| Compound | Symmetry | Method | Result | observed |
|---|---|---|---|---|
| RbK2PuO5 | Immm, no. 71 | DFT (r2SCAN) | splitting between the top valence band and the next same-spin band 0.03 eV | - |
| AmCl5 | P-1 | r2SCAN+rVV10 | 6d-projected electron count per Am site in the occupied bands 1.7; 5f-projected electron count per Am site in the occupied bands 6.3; Am 5f-band center vs. VBM (occupied states) -0.87 eV; 3p-projected electron count per Cl site in the occupied bands 5.2; Cl 3p-band center vs. VBM (occupied states) -2.85 eV | - |
| C14H9CuNO5 | P21 | r2SCAN+rVV10 shifted to the HSE06 gap | static index of refraction (electronic only) 1.81; high-frequency dielectric constant 3.27; n at 589 nm 1.85; Δn (long-wavelength limit) 0.069; birefringence (λ = 589 nm) 0.084; νd 24 | - |
| Ba3CeTe7 | Imm2, no. 44 | r2SCAN+rVV10 | mean Bader effective charge QB of Ba 1.40 e; mean Bader effective charge QB of Ce 1.69 e; mean Bader effective charge QB of Te -0.84 e | - |
| Cs2TlRuCl6 | Fm-3m | r2SCAN+rVV10 | calculated minimum vertical gap between the valence and conduction bands 0.71 eV; calculated Eg (with SOC) 0.56 eV | - |
| Tl4Y3PuSe8 | R-3m | r2SCAN+rVV10 | convex hull distance ΔE_hull 0.0 meV atom⁻¹; cohesive energy Ec 4.54 eV per atom; crystallographic density Dx 7.04 g cm⁻³; ΔEf with SOC -1.512 eV per atom | - |
| Sr8RhAg2 | C2/m | r2SCAN+rVV10 | ΔEf -0.1 eV per atom | - |
| La2CoGaC | P4/mmm, no. 123 | DFT (r2SCAN) | dNN(Co–C) 1.83 Å; dNN(La–C) 2.71 Å; dNN(La–Ga) 3.27 Å | - |
| ZrCuZn2 | Cmcm, no. 63 | DFT (r2SCAN) | D(EF) 0.49 per eV per atom | - |
| BiPO4 | I4_1/amd, no. 141 | hybrid DFT (HSE06) | calculated Eg 5.9 eV | BiPO4 (P21/c): optical gap = 3.8 eV (from a Tauc plot for an indirect gap, at an unstated temperature, by diffuse reflectance, on a powder) |
| Ag3UCl8 | C222, no. 21 | hybrid DFT (HSE06) | calculated minimum vertical gap between the valence and conduction bands 2.42 eV | - |
| LiLaOTe | P4/nmm | hybrid DFT (HSE06) | calculated minimum vertical gap between the valence and conduction bands 3.12 eV; calculated Eg (with SOC) 2.65 eV; calculated direct band gap with SOC 2.83 eV | - |